DFT-PBEsol gives Cd6SSe2Te3 (space group Pmm2, No. 25) a lowest zone-centre optic mode frequency (negative when imaginary) of 27.23 cm-1. PET-OMAD-S (machine-learned potential) predicts that KCdBiBr6 (space group P312, No. 149) has a lowest zone-centre optic mode frequency (negative when imaginary) of 18.94 cm-1. MACE-MPA-0 (machine-learned potential) predicts that Ru5Cu2Ni (space group R-3m, No. 166) has a lowest zone-centre optic mode frequency (negative when imaginary) of 54.84 cm-1. DFT-PBEsol gives beta-BeO (+0.5% (001) biaxial strain) a lowest zone-centre optic mode frequency (negative when imaginary) of 183.9 cm-1, an orientationally averaged electronic relative permittivity ε_r,∞ of 3.045, a directionally averaged long-wavelength refractive index of 1.745 and a birefringence Δn (n_e − n_o) of -0.018. As measured, unstrained BeO (P63mc) has an electronic permittivity of 3 (optical dielectric constant). As measured, unstrained BeO (bromellite, P63mc) has a refractive index of 1.725 and a size of the birefringence of 0.015 (at 589 nm). PET-MAD-S 1.6 (machine-learned potential) predicts that InGaWO6 (space group P-31c, No. 163) has a lowest zone-centre optic mode frequency (negative when imaginary) of 70.35 cm-1. SevenNet-l3i5 (machine-learned potential) predicts that SmIr3B (space group Pm-3m) has a lowest zone-centre optic mode frequency (negative when imaginary) of -82.29 cm-1. PET-OMat-S (machine-learned potential) gives TiNbMo2O6 (space group R3) (remark: doubtful: it relaxed to a cell whose proportions differ from the given one's by over 8%) a lowest zone-centre optic mode frequency (negative when imaginary) of 138.1 cm-1. PET-OMat-S (machine-learned potential) gives La2YAg (space group I4/mmm, No. 139) a lowest zone-centre optic mode frequency (negative when imaginary) of 53.36 cm-1. DFT-PBEsol predicts that Ta2MoSi2 (space group P4/mbm, No. 127) has a lowest zone-centre optic mode frequency (negative when imaginary) of 94.96 cm-1. PET-OMat-S (machine-learned potential) gives Au2MgSiS3Se (space group Cm, No. 8) a lowest zone-centre optic mode frequency (negative when imaginary) of 34.84 cm-1. rVV10 predicts that CdSnSeTe (space group Amm2) has a lowest zone-centre optic mode frequency (negative when imaginary) of 18.47 cm-1. GFN1-xTB (tight binding) gives Si (space group C2/m, No. 12) (+3.6% (010) biaxial strain, out-of-plane dimension fixed) a lowest zone-centre optic mode frequency (negative when imaginary) of 98.37 cm-1. PET-OMat-S+D3(BJ) (machine-learned potential) gives Ca2BiI (space group P3m1, No. 156) a lowest zone-centre optic mode frequency (negative when imaginary) of 45.21 cm-1. DFT-PBEsol predicts that V4C2SnPb (space group P-6m2) has a lowest zone-centre optic mode frequency (negative when imaginary) of 56.89 cm-1. PET-OMat-S (machine-learned potential) predicts that TiCo2Si6 (space group P-3m1) has a lowest zone-centre optic mode frequency (negative when imaginary) of 120.2 cm-1. MACE-MPA-0 (machine-learned potential) gives KIrSe2 (space group R-3m, No. 166) a lowest zone-centre optic mode frequency (negative when imaginary) of 97.47 cm-1. DFT-PBEsol gives huanzalaite (MgWO4) (+1.5% strain applied along the [100] axis) a lowest zone-centre optic mode frequency (negative when imaginary) of 99.47 cm-1, an orientationally averaged electronic relative permittivity ε_r,∞ of 4.411 and a directionally averaged long-wavelength refractive index of 2.100. Experiment gives unstrained MgWO4 (P2/c) a refractive index of 2.2027 (at 633 nm, greatest principal value, prism coupler). GFN1-xTB (tight binding) predicts that TiPt2S2Se4 (space group P3m1, No. 156) (remark: doubtful: it relaxed to a cell whose proportions differ from the given one's by over 8%) has a lowest zone-centre optic mode frequency (negative when imaginary) of -44.83 cm-1. DFT-PBEsol gives NiAg5 (space group Cmmm) a lowest zone-centre optic mode frequency (negative when imaginary) of 99.68 cm-1. SevenNet-0 (machine-learned potential) gives TiGaBr6 (space group R-3, No. 148) a lowest zone-centre optic mode frequency (negative when imaginary) of -26.66 cm-1. MACE-MPA-0 (machine-learned potential) gives Cd3Hg3S4Te2 (space group P3m1, No. 156) a lowest zone-centre optic mode frequency (negative when imaginary) of 16.94 cm-1. PET-MAD-S 1.6 (machine-learned potential) gives Rh4Zn3Sb (space group I4/mmm) a lowest zone-centre optic mode frequency (negative when imaginary) of 110.3 cm-1. DFT-HSE06 gives La2PtAuGa4Al8 (space group I4/mmm, No. 139) a lowest zone-centre optic mode frequency (negative when imaginary) of 64.07 cm-1. rVV10 gives AlGa3S4Cl4 (space group Cm, No. 8) a lowest zone-centre optic mode frequency (negative when imaginary) of 60.32 cm-1. MACE-MPA-0 (machine-learned potential) predicts that MoTlF6 (space group Fm-3m, No. 225) has a lowest zone-centre optic mode frequency (negative when imaginary) of 25.16 cm-1. DFT-PBEsol gives Ag15P4S16Cl3 (space group I-43d) (+1.5% biaxial strain in the (110) plane) a lowest zone-centre optic mode frequency (negative when imaginary) of 19.41 cm-1. DFT-PBEsol predicts that HfTi2N2 (space group Immm, No. 71) has a lowest zone-centre optic mode frequency (negative when imaginary) of 159.0 cm-1. DFT-PBEsol predicts that Sr2AuGa (space group Amm2, No. 38) has a lowest zone-centre optic mode frequency (negative when imaginary) of 68.97 cm-1. DFT-PBEsol gives Cs3AlF6 (space group I4/m, No. 87) a lowest zone-centre optic mode frequency (negative when imaginary) of 28.13 cm-1, an orientationally averaged electronic relative permittivity ε_r,∞ of 2.334, a directionally averaged long-wavelength refractive index of 1.528 and a birefringence Δn (n_e − n_o) of 0.007. r²SCAN+D3(BJ) gives C28H16N2 (space group C2/c) (at 6 GPa) a lowest zone-centre optic mode frequency (negative when imaginary) of -36.30 cm-1. DFT-PBEsol gives Cd4S2SeTe (space group P3m1) (-3% uniaxial strain along [0001], other dimensions held) a lowest zone-centre optic mode frequency (negative when imaginary) of 20.98 cm-1. PET-OMat-S (machine-learned potential) predicts that Ir4Pt5 (space group I4/mmm, No. 139) has a lowest zone-centre optic mode frequency (negative when imaginary) of 93.51 cm-1.